{"compound": "Yb5(PO4)3(OH)", "space_group": "P63", "method": "the Hubbard-I limit (on PBEsol, with multiplets scaled to measurement)", "f-ion valence in the Hubbard-I approximation": 2}